- TlGaSeTe [Fmmm], +0.8% uniaxial strain along [100]: PET-OMAD-S (machine-learned potential) volume 27.7 Å³ per atom
- monoclinic ordered CoGe0.25Si0.75 [#4], +1.5% uniaxial strain along [001]: GGA-PBEsol density of states within about 0.4 eV of the Fermi level 0.377 states/eV per atom, energy relative to the unstrained cell 2.145 meV/atom, uniaxial stress, positive in tension 4.254 GPa
- monoclinic LuYNi4Si4 [#12], -1.5% biaxial strain in the (001) plane: SevenNet-l3i5 (machine-learned potential) energy relative to the unstrained cell 5.316 meV/atom, mean in-plane stress, positive in tension -3.936 GPa
- rhombohedral ordered Cd0.75Zn0.25S0.75Se0.25 [#160], +2.4% biaxial strain in the (10-10) plane, other dimensions held: Stillinger-Weber (force field) (remark: without LO-TO splitting) top optical phonon 396 cm⁻¹
- YLuTa2O8 [P2], at 3 GPa: GGA-PBEsol lattice constant a 5.043 Å, lattice constant b 5.322 Å, lattice constant c 5.220 Å, density 8.989 g/cm³, mean distance to the nearest neighbour 1.967 Å, shortest distance from O to its first shell of neighbours 1.870 Å
- orthorhombic TiMo3S4Se4 [#25], +3% biaxial strain in the (010) plane, other dimensions held: r2SCAN+rVV10 (remark: doubtful: the average over energy may be far from the value at the Fermi level itself, and can even change the other way) density of states within about 0.4 eV of the Fermi level 0.302 states/eV per atom
- rhombohedral SnSi6C7 [#160], -0.75% uniaxial strain along [0001]: GGA-PBEsol calculated band gap 0.43 eV
- orthorhombic La3Sn2N3O4 [#71]: HSE03 calculated band gap 1.95 eV
- trigonal NiZnGa2 [#164], at 2 GPa: r²SCAN density of states at the Fermi level 0.465 states/eV per atom, mean Fermi velocity 8.565 10⁵ m/s
- monoclinic W2MoGeSi5 [#8]: SevenNet-0 (machine-learned potential) energy of formation -0.40 eV per atom
- tetragonal RuFe2Pt [#123]: RPBE (remark: not the ground state) density of states within about 0.2 eV of the Fermi level 1.545 states/eV per atom, spin polarisation near the Fermi level -25.03 %, largest spin moment on one atom 2.963 μB
- cubic TiSi2 [#225]: GGA-PBE (remark: doubtful: the cell is unstable against strain in DFT) elastic constant C11 4.16 GPa, elastic constant C12 133.3 GPa, elastic constant C44 -36.98 GPa
- hexagonal NbMo2C3 [#189], at 10 GPa: GGA-PBEsol calculated band gap 0.00 eV
- monoclinic PbZnS2 [#8], -0.75% biaxial strain in the (010) plane: PBE0@PBE calculated band gap 2.21 eV
- AgGaSSe [P-6m2]: HSE06 calculated band gap 0.00 eV [experimental value: AgGaSSe (alloy, I-42d): band gap = 2.33 eV (nanostructure, UV-vis absorption edge extrapolation)]
- trigonal GeSi5 [#156]: r²SCAN volume 20.5 Å³ per atom
- orthorhombic ordered Hf0.4Ti0.6N [#71], +3% biaxial strain in the (010) plane: GGA-PBEsol lattice constant a 3.159 Å, lattice constant b 4.304 Å, lattice constant c 15.76 Å, density 8.846 g/cm³, mean distance to the nearest neighbour 2.152 Å, shortest distance from Hf to its first shell of neighbours 2.153 Å
- PbTiO3 [Amm2]: GGA-PBE energy relative to the R3m structure -2.69 meV/atom
- tetragonal Cu2SnO4 [#121]: r2SCAN+rVV10 density of states within about 0.2 eV of the Fermi level 0.321 states/eV per atom
- LiY3Pd2Cd2 [R-3m]: revPBE volume 24.5 Å³ per atom
- orthorhombic PbCl2, +2.4% biaxial strain in the (010) plane: GGA-PBEsol (remark: without LO-TO splitting) top optical phonon 219 cm⁻¹
- tetragonal CuZn2ScSe4 [#121], -2% biaxial strain in the (001) plane: optB86b-vdW energy relative to the unstrained cell 3.103 meV/atom, mean in-plane stress, positive in tension -1.052 GPa
- orthorhombic ordered Ge1.5Si1.5N4 [#44], +0.75% biaxial strain in the (100) plane: MACE-MPA-0 (machine-learned potential) volume 9.4 Å³ per atom
- orthorhombic ordered CuMnP0.25As0.75 [#38], +2% biaxial strain in the (001) plane, other dimensions held: GGA-PBEsol (remark: not the ground state) mean distance to the nearest neighbour 2.400 Å
- rhombohedral Pb2Si3C5 [#160]: PET-OMAD-S (machine-learned potential) shear modulus (Hill average) 86.57 GPa, Young's modulus (Hill average) 219.2 GPa, elastic constant C11 289.2 GPa, elastic constant C12 90.70 GPa, elastic constant C13 74.96 GPa, elastic constant C33 347.4 GPa
- orthorhombic ordered AlP0.25Sb0.75 [#65]: PW91 density of states within about 0.2 eV of the Fermi level 0.487 states/eV per atom
- Ta2O5 [I4/mmm]: GGA-PBEsol calculated smallest direct gap 1.599 eV [experimental value: Ta2O5 (Amm2): band gap = 4.0 eV (powder, diffuse reflectance)]
- rhombohedral ordered In0.5Al1.5O3 [#146]: GGA-PBE hole mass (harmonic mean over directions) 2.265 m_e, shear modulus (Hill average) 108.4 GPa, Young's modulus (Hill average) 275.4 GPa, elastic constant C11 384.7 GPa, elastic constant C12 151.0 GPa
- rhombohedral MgMnO2 [#166]: MACE-MPA-0 (machine-learned potential) (remark: not the ground state; without LO-TO splitting) top optical phonon 480 cm⁻¹
- Pb2NbSnO6 [I4/m]: r²SCAN (remark: doubtful: two programs disagree under PBEsol) volume 13.7 Å³ per atom
- rhombohedral In6PAs4Sb [#146], +1% uniaxial strain along [1-100]: GGA-PBE energy relative to the unstrained cell 0.488 meV/atom, uniaxial stress, positive in tension 0.614 GPa
- orthorhombic WB4 [#71], +0.75% biaxial strain in the (001) plane: MACE-MPA-0 (machine-learned potential) volume 8.7 Å³ per atom [experimental value: unstrained WB4 (P63/mmc): volume = 7.42 Å³/atom (diffraction)]